Calculated properties

Compound; Space group; System; Method; Remark; Result; lab value
CdSiN2; I-42d; +2.4% biaxial strain in the (001) plane; r2SCAN+D4; -; "strain energy per atom 8.593 meV atom⁻¹; average in-plane normal stress (+ tensile, − compressive) 4.820 GPa"; -
ZnZr3; P-6m2; -; r2SCAN meta-GGA; -; "density 6.533 g cm⁻³; mean nearest-neighbor separation 3.031 Å; lattice parameter along the a axis 3.174 Å; cell length c 9.881 Å; ⟨d_NN⟩ (Zn site, 12-fold coordination) 3.080 Å"; -
ScPO3; R3m; -; r2SCAN+D3(BJ)-ATM; -; highest phonon frequency at q = 0 for the cell used in the calculation 892.5 cm⁻¹; -
tricopper silicide; I4/mmm; -; r2SCAN+rVV10; -; "N(E) within ~0.2 eV of E_F 0.222 states/eV per atom; mean carrier speed at the Fermi energy 9.461 10⁵ m/s"; -
Sr2Ag6AlGa3; P-6m2; -; r2SCAN meta-GGA; -; volume per atom 20.7 Å³ per atom; -
Pb5SSe3Te; R3m; -; TM; -; calculated lowest direct band-gap energy E_dir 0.529 eV; -
Ba3Sc2ZrO9; P-3m1; -; HSE06 hybrid DFT; -; volume per atom 14.6 Å³ per atom; -
B19 TiPt; Pmma; -; r2SCAN+SOC; -; calculated VBM–CBM gap 0.00 eV; -
CsRbKP; F-43m; -; r2SCAN+D3(BJ); -; volume per atom 34.4 Å³ per atom; -
CsRbGeBr4; I4mm; (110) biaxial strain, ε = -2%; r2SCAN meta-GGA; doubtful; "⟨ε_∞⟩ 4.697; static refractive index n(0) averaged over directions 2.167"; -
zinc-blende SiGe; -; at 1.5 GPa; GFN1-xTB (tight binding); -; calculated VBM–CBM gap 0.30 eV; Si0.5Ge0.5 (alloy, amorphous): optical gap = 1.45 eV (film, hydrogenated a-Si,Ge:H, about 50 at.% Ge, glow discharge, Tauc plot)
V4MoAl; P4/mmm; at 6 GPa; DFT (PBEsol); without LO-TO splitting; ω_max(Γ) 367 cm⁻¹; -
MgAsSe2Br; C2/m; -; M06-SX; -; calculated lowest direct band-gap energy E_dir 2.233 eV; -
H3F2; P1; at 4.5 GPa; rVV10; -; lowest zone-center optical phonon frequency (negative if imaginary) 59.97 cm⁻¹; -
NiAu3; P4/mmm; (001) biaxial strain, ε = -3%; MACE-MPA-0 (machine-learned potential); -; lowest zone-center optical phonon frequency (negative if imaginary) 51.20 cm⁻¹; -
Mo2Ga2C; P6_3/mmc; -; r2SCAN meta-GGA; -; electrical resistivity at 300 K 27.9 μΩ-cm; resistivity = 52.5 μΩ cm (polycrystal, 295 K)
Cd2HgZnS4; P3m1; -; BLYP; -; ΔE_f -0.67 eV per atom; -
Ca2InGaN2; P4mm; -; PET-OMat-S (machine-learned potential); -; volume per atom 17.5 Å³ per atom; -
Zr2CuGe; P4/mmm; lattice fixed to that of Ti2CuGe; HSE06 hybrid DFT; -; N(E) within ~0.2 eV of E_F 0.450 states/eV per atom; -
Ca2RuIrGaSi; Pmm2; -; WC; -; calculated VBM–CBM gap 0.00 eV; -
Sc5YN6; Pmmm; -; r2SCAN meta-GGA; -; volume per atom 12.0 Å³ per atom; -
SiO2; I-4; -; HSE06 hybrid DFT; -; "lattice parameter along the a axis 8.789 Å; cell length c 5.064 Å; density 2.040 g cm⁻³; mean nearest-neighbor separation 1.608 Å; mean nearest-neighbour (NN) distance of silicon for a coordination number of 4 1.609 Å"; SiO2 (amorphous, fused quartz glass): density = 2.2 g/cm³ (293 K)
TiNb3Ru; R3m; -; DFT-LDA; -; "N(E) within ~0.4 eV of E_F 0.867 states/eV per atom; energy of mixing ΔE_mix (reference states: Ti4Ru and Nb4Ru, both in space group R-3m) 19.98 meV atom⁻¹"; -
antimony pentoxide; Fdd2; +2% biaxial (001) strain at constant perpendicular cell length; r2SCAN meta-GGA; without LO-TO splitting; ω_max(Γ) 880 cm⁻¹; -